Computed values

Compound  Symmetry  Case  Functional  Remark  Result  measured
MnRh5Ag2  I4/mmm  -  MACE-MPA-0 (machine-learned potential)  not the ground state; without LO-TO splitting  highest Γ-point phonon frequency 197 1/cm  -
YCrPd6  P4/mmm  -  LDA  not the ground state  net magnetization 0.28 μB per atom  -
MnCu2B4  Immm, #71  -  r²SCAN+rVV10  doubtful  volume 8.5 Å^3/atom  -
C18H10Cl2O2S2  P-1  -3.6% uniaxial strain along [100], other dimensions held  PET-MAD-S 1.6+D3(BJ) (machine-learned potential)  -  minimum optical phonon frequency ω_min at the Γ point (imaginary modes negative) 55.34 1/cm  -
LaCu  P63/mmc, #194  -  GGA-PBEsol  -  mean density of states in a window of roughly ±0.2 eV centred on E_F 0.996 states/eV per atom; VRH shear modulus G 12.71 GPa; VRH Young's modulus 33.11 GPa; elastic tensor component C11 69.43 GPa; elastic tensor component C12 45.40 GPa; elastic tensor component C13 20.25 GPa  -
YIn5AlN7  R3m, #160  -  r²SCAN  -  effective mass of electrons 0.14 mₑ  -
TiMnCoSn  F-43m  -  WC  -  computed energy gap 0.00 eV  -
delta-gallium(II) selenide  -  uniaxial [1-100] strain of -2.4%  PET-OMAD-S+D3(BJ) (machine-learned potential)  -  volume 22.6 Å^3/atom  unstrained GaSe (P63mc): volume = 24.41 Å³/atom (diffraction)